Simulation summary

mcbirneyite (copper(II) orthovanadate), aluminum-on-copper substitution (Al_Cu) (4-fold site), 1/6 substitution
functional: vdW-DF-C09
remark: doubtful
computed widest gap near the Fermi level: 1.030 eV
measured: undoped Cu3V2O8 (P-1): band gap 2.18 eV (powder, diffuse reflectance)

sodium lanthanum titanate (R3), neutral titanium vacancy (V_Ti) (site 1 of 2), 40-atom supercell
functional: PBE0
computed widest gap near the Fermi level: 1.865 eV
computed gap between filled and empty levels: 0.000 eV
net spin moment of the cell: 4 μB
largest spin moment on one atom: 0.869 μB

KGaSb4 (Pnma), zinc-on-gallium substitution (Zn_Ga), 1/8 substitution
functional: HSE06
remark: doubtful
computed widest gap near the Fermi level: 0.765 eV

wurtzite-stannite CZSiS, iodine-on-sulfur substitution (I_S) (site 2 of 3), 1/16 substitution
functional: HSE06
computed widest gap near the Fermi level: 1.358 eV
computed gap between filled and empty levels: 0.818 eV
net spin moment of the cell: 1 μB
largest spin moment on one atom: 0.250 μB
measured: undoped Cu2ZnSiS4 (orthorhombic, wurtzite-derived, Pmn21): band gap 3.04 eV

ordered In0.25Ga0.75N (Pmm2), neutral gallium on the indium site (Ga_In), 32-atom supercell
functional: DD-RSH-CAM
computed widest gap near the Fermi level: 2.456 eV
computed gap between filled and empty levels: 2.456 eV
measured: In0.25Ga0.75N (alloy, wurtzite, P63mc): band gap 2.71 eV (film, spectroscopic ellipsometry)

BeZn3Te4 (P-43m)
functional: GW (G₀W₀@r²SCAN)
computed widest gap near the Fermi level: 2.812 eV
computed gap between filled and empty levels: 2.812 eV

MnCoO4 (C2/m)
functional: HSE06+D3(BJ)
computed widest gap near the Fermi level: 2.487 eV
computed gap between filled and empty levels: 2.487 eV
largest spin moment on one atom: 2.778 μB

CuGaSiSe4 (I-4), cadmium-on-gallium substitution (Cd_Ga), 1/5 substitution
functional: PBEsol
computed widest gap near the Fermi level: 1.389 eV
computed gap between filled and empty levels: 0.000 eV

Li2Mg2BiAs (P-4m2), cadmium-on-magnesium substitution (Cd_Mg), 1/8 substitution
functional: HSE06
computed widest gap near the Fermi level: 0.994 eV
computed gap between filled and empty levels: 0.994 eV

M-YTaO4 (C2/c), Re substituting for Ta, 1 in 4
functional: LDA
remark: doubtful
computed widest gap near the Fermi level: 2.214 eV
measured: undoped YTaO4 (C2/c): optical gap 5.0 eV (single crystal, absorption edge from Tauc plots of polarized transmittance)

RbLiTe (P4/nmm), barium-on-rubidium substitution (Ba_Rb), 1/16 substitution
functional: HISS
computed widest gap near the Fermi level: 3.248 eV
largest spin moment on one atom: 0.026 μB

CdI2-type SiS2 (P-3m1), Fe substituting for Si, 1 in 9
functional: DD-r²SCANH
remark: doubtful
computed widest gap near the Fermi level: 1.319 eV

LiNbO3-type magnesium metatitanate (R3c), tin-on-titanium substitution (Sn_Ti), 1/8 substitution
functional: HISS
computed widest gap near the Fermi level: 6.041 eV
computed gap between filled and empty levels: 6.041 eV
measured: undoped MgTiO3 (geikielite, R-3): band gap 3.7 eV

TaVO5 (Pnma), germanium-on-tantalum substitution (Ge_Ta), 1/4 substitution
functional: HSE06
computed widest gap near the Fermi level: 3.372 eV
computed gap between filled and empty levels: 0.000 eV

germanium(IV) sulfide (I-42d), silicon-on-sulfur substitution (Si_S), 1/20 substitution
functional: HSE06
computed widest gap near the Fermi level: 1.944 eV
computed gap between filled and empty levels: 1.944 eV
measured: undoped GeS2 (phase not stated): band gap 3.4 eV

Cs3CdH5 (I4/mcm), gallium-on-cadmium substitution (Ga_Cd), 1/4 substitution
functional: HSE06
computed widest gap near the Fermi level: 3.367 eV
computed gap between filled and empty levels: 0.000 eV